At the GGA-PBEsol level, IrCu3Al8 [No. 5] shows a V/N of 14.8 Å³ per atom.
At the revPBE level, GaInAl2N4 [No. 123] (under 2 GPa pressure) (remark: doubtful) shows a m_h* (harmonic average over directions) of 0.460 m_e.
At the GW (G0W0@PBEsol) level, ordered Ga0.5Al0.5N [No. 156] shows a calculated energy gap of 3.90 eV.
At the PBE0@PBE level, WMoS2Se2 [No. 8] (biaxial ε_∥ = +1%, (100) plane) shows a calculated minimum direct energy gap of 2.218 eV. Experiment gives WMoS2Se2 (alloy, P63/mmc) an optical gap of 1.74 eV (nanostructure, UV-Vis absorbance).
At the GGA-PBE level, Na3NbO8 [No. 121] (+2% biaxial (001) strain at constant perpendicular cell length) shows an electron band mass of 2.45 m_e.
According to GGA-PBE, Pt5NiSn5 [No. 11] has a maximum spin magnetic moment on a single atom of 0.000 μ_B.
At the GGA-PBE level, ordered Sc0.5Al0.5N [No. 166] shows a density of 4.159 g/cm³, an average nearest-neighbor distance ⟨d_NN⟩ of 2.127 Å, a length of lattice vector a of 3.055 Å, a lattice parameter c of 14.81 Å and an average Al-site bond length (6 nearest neighbors) of 2.100 Å.
According to r2SCAN+rVV10, WMo3S3Te5 [No. 8] (applied [010]–[001] shear of +2.4%) has an average nearest-neighbor distance ⟨d_NN⟩ of 2.527 Å, a shortest center-to-vertex distance in the W coordination polyhedron of 2.381 Å and a maximum distance from W to its first-shell neighbors of 2.381 Å.
At the GGA-PBEsol level, Na2TaNbO6 [No. 225] (under 12 GPa pressure) shows a calculated minimum direct energy gap of 2.012 eV.
According to GGA-PBEsol, NbAs2 [No. 12] (C2 starting geometry) has an isotropic shear modulus μ (Hill approximation) of 98.71 GPa, a Hill Young's modulus E_H of 239.7 GPa and a relative energy E_rel (reference: C2/m structure) of 0.00 meV per atom.
According to PET-OMAD-S (machine-learned potential), rock-salt BaSe [No. 225] (biaxial ε_∥ = +1.5%, (001) plane) has an elastic strain energy of 4.554 meV per atom and an avg. in-plane stress (+ = tension) of 1.311 GPa.
At the SevenNet-0+D3(BJ) (machine-learned potential) level, Bi3SbS6 [No. 160] shows a lowest ω_opt(Γ) (< 0 if imaginary) of 16.07 cm⁻¹.
At the MACE-MPA-0+D3(BJ) (machine-learned potential) level, beta-Si3N4 (ε_[11-20] = +3%, uniaxial) shows an elastic strain energy of 9.712 meV per atom and a uniaxial stress σ (positive in tension) of 10.11 GPa.
According to HSE06, CSi7 [No. 115] has a calculated energy gap of 0.44 eV.
At the GGA-PBE level, K2CdSiSe4 [No. 82] (ε_[110] = +1%, uniaxial) shows a V/N of 31.2 Å³ per atom.
According to LDA, Ga3Al2P5 [R3m] has a V/N of 19.8 Å³ per atom.
At the SevenNet-0 (machine-learned potential) level, InAlMgO4 [No. 160] (remark: without LO-TO splitting) shows a highest optical phonon frequency at Γ of 669 cm⁻¹.
According to GGA-PBE, Y2Sc2InGa2N7 [Imm2] has a m_h* (harmonic average over directions) of 0.441 m_e.
According to GGA-PBE, SrAl2TiO6 [No. 121] has a m_h* (harmonic average over directions) of 1.034 m_e.
At the GGA-PBE level, KScSTe [No. 160] (remark: without LO-TO splitting) shows a highest optical phonon frequency at Γ of 279 cm⁻¹.
At the LDA level, CoNiSi [No. 216] (with the lattice vectors of PtNiSi) shows an average nearest-neighbor distance ⟨d_NN⟩ of 2.384 Å and an average Co-site bond length (4 nearest neighbors) of 2.384 Å.
At the GGA-PBEsol level, Nb2Cr2CN [No. 99] (-2.25% biaxial (001) strain at constant perpendicular cell length) shows a DOS within ~0.2 eV of E_F of 0.360 states/eV per atom, an elastic strain energy of 29.27 meV per atom and an avg. in-plane stress (+ = tension) of -19.85 GPa.
At the HSE06 level, HfZrTi2O8 [No. 89] (ε_[110] = -3%, uniaxial) shows a calculated energy gap of 4.54 eV.
At the HSE06 level, a free-standing 2D crystal of RuFeCl6 (remark: doubtful) shows a maximum spin magnetic moment on a single atom of 4.076 μ_B.
According to PET-OMat-S (machine-learned potential), cubic ZrN has an isotropic shear modulus μ (Hill approximation) of 129.1 GPa, a Hill Young's modulus E_H of 328.1 GPa, a C11 of 485.1 GPa, a C12 of 115.6 GPa and a C44 of 101.2 GPa. Measurements on it find a shear modulus of 157 GPa (cubic rocksalt), a Young's modulus of 510 GPa (fcc), a C11 of 471 GPa (295 K, neutron scattering), a C12 of 88 GPa (295 K, neutron scattering) and a C44 of 138 GPa (295 K, neutron scattering).
According to SevenNet-l3i5 (machine-learned potential), RuPt2Ni3Si3 [No. 38] has an isotropic shear modulus μ (Hill approximation) of 55.31 GPa and a Hill Young's modulus E_H of 153.6 GPa.
At the GGA-PBE level, ordered GaSb0.5As0.5 [No. 25] shows a V/N of 26.8 Å³ per atom.
According to GGA-PBEsol, polar orthorhombic ZrO2 (remark: doubtful) has a V/N of 11.1 Å³ per atom. Measurements on it find a volume of 11.28 Å³/atom (diffraction).
According to GGA-PBE, Co3Ag [No. 139] (FM state) has a calculated energy gap of 0.00 eV.
According to GGA-PBE, PbHgTe2 [No. 166] has a formation energy of -0.18 eV per atom.
According to GGA-PBE, zinc-blende CdTe [F-43m] (+1% uniaxial strain along [111], other dimensions held) has a lowest ω_opt(Γ) (< 0 if imaginary) of 127.0 cm⁻¹.
According to HSE06@PBE, WMoS2Te2 [No. 156] has a calculated energy gap of 0.65 eV.